Computed values

formula  space group  case  functional  remark  result  expt.
HgMnS<sub>2</sub>  P3m1  -  PBE  not the ground state  Hill-averaged shear modulus G<sub>H</sub> 15.43 GPa; polycrystalline Young's modulus (Hill) 42.32 GPa; c<sub>11</sub> 75.59 GPa; c<sub>12</sub> 46.63 GPa; c<sub>13</sub> 39.45 GPa; c<sub>33</sub> 89.87 GPa  -
ordered Mg<sub>0.125</sub>Zn<sub>0.875</sub>S<sub>0.75</sub>Se<sub>0.25</sub>  P3m1  -  HSE06@PBE  -  calculated minimum direct energy gap 2.640 eV  -
K<sub>2</sub>Ti<sub>7</sub>V<sub>2</sub>O<sub>19</sub>  C2/m  -  PBE+U  -  heat of formation -3.09 eV per atom  -
Si<sub>6</sub>GeSn<sub>5</sub>  P3m1  -2% biaxial strain in the (0001) plane  PBEsol  -  volume per atom 25.9 Å³/atom  -
InSb<sub>3</sub>Te<sub>6</sub>  Cm  -  r2SCAN+D3(BJ)  -  volume per atom 32.4 Å³/atom  -
ordered Cd<sub>0.75</sub>Mg<sub>0.25</sub>Se<sub>0.75</sub>Te<sub>0.25</sub>  P3m1  -  PET-OMAD-S (machine-learned potential)  -  lowest q = 0 optical phonon frequency ν<sub>opt</sub> (minus sign if imaginary) 26.45 cm⁻¹  -
CdZnSnO4  Pmma  +1.6% biaxial strain in the (001) plane  PBE  -  electron band mass 0.15 m_e  -
PdCrO<sub>2</sub>  C2/m  +1% biaxial strain in the (001) plane  PET-OMat-S (machine-learned potential)  doubtful  volume per atom 12.0 Å³/atom  -
InGaPAs  R3m  +1.5% biaxial strain in the (0001) plane  PET-MAD-S 1.6 (machine-learned potential)  without LO-TO splitting  highest Γ-point phonon frequency 316 cm⁻¹  -
ordered Hf<sub>0.5</sub>Zr<sub>0.5</sub>  P-6m2  +1.5% biaxial strain in the (0001) plane  r2SCAN  -  near-Fermi-level density of states (DOS, window half-width ≈ 0.2 eV) 0.743 states/eV per atom; strain-induced change in total energy 6.199 meV per atom; direction-averaged in-plane stress σ<sub>ip</sub> (positive for tension) 2.894 GPa  -
h-BN  P6<sub>3</sub>/mmc  +1% uniaxial strain along [1-100]  LDA  -  strain-induced change in total energy 2.209 meV per atom; uniaxial stress (+ tensile, − compressive) 8.536 GPa  -
TaO<sub>2</sub>  Pa-3  -  HSE06  -  calculated band gap 0.00 eV  TaO2 (P42/mnm): band gap = 0.3 eV (film, spectroscopic ellipsometry)